Calculated properties

| crystal | symmetry | theory | remark | result | lab value |
|---|---|---|---|---|---|
| ordered Mo₀.₇₅W₀.₂₅Se₃ | #148 | GFN1-xTB (tight binding) | - | highest zone-centre vibration of the computed cell 255.3 cm⁻¹; energy of mixing from WSe3 and MoSe3 in the Im-3 structure -6.095 meV/atom | - |
| ordered Hf₀.₇₅Zr₀.₂₅B | #8 | PBEsol | - | computed band gap 0.00 eV | - |
| Sn₅GeSiC | #6 | r²SCAN | doubtful: it includes the strain energy of another functional's geometry | energy of formation 0.41 eV/atom | - |
| zinc-blende HgSe | F-43m | LDA | - | volume 27.6 Å³/atom | volume = 28.15 Å³/atom (diffraction) |